Formula	Space group	Case	measured	Functional	Remark	Result
MgZnHf₂O₆	R3	-	-	r²SCAN+rVV10	-	lowest optical phonon at the zone centre (negative if imaginary) 119.4 cm⁻¹
In2GaAlSb4	Pm	-	-	optB88-vdW	-	formation energy -0.1 eV/atom
AgCuAl₃	P3m1	-2.4% (0001) biaxial strain	-	PBEsol	-	density of states within about 0.4 eV of the Fermi level 0.279 states/eV per atom; energy relative to the unstrained cell 11.22 meV/atom; mean in-plane stress, positive in tension -4.906 GPa
anatase-type tin(IV) oxide	-	-	SnO2 (P42/mnm): highest zone-centre phonon 781 cm⁻¹ (Raman)	PBEsol	without LO-TO splitting	highest zone-center phonon 724 cm-1
SbNbP₂I₂	P6̄m2	-	-	LDA	-	formation energy -0.1 eV/atom
NiCu2Sn	Pmmn	-	NiCu2Sn (alloy, Fm-3m): formation enthalpy -56.39 kJ/mol (298 K, tin solution drop calorimetry)	PET-OMat-S (machine-learned potential)	-	formation energy -0.1 eV/atom
K4CdP2	R-3m	+2% uniaxial strain along [0001]	-	LDA	-	lowest optical phonon at the zone centre (negative if imaginary) 55.58 cm⁻¹
PtMoSi	P6̄2m	3 GPa	-	PBE	-	density of states within about 0.2 eV of the Fermi level 0.587 states/eV per atom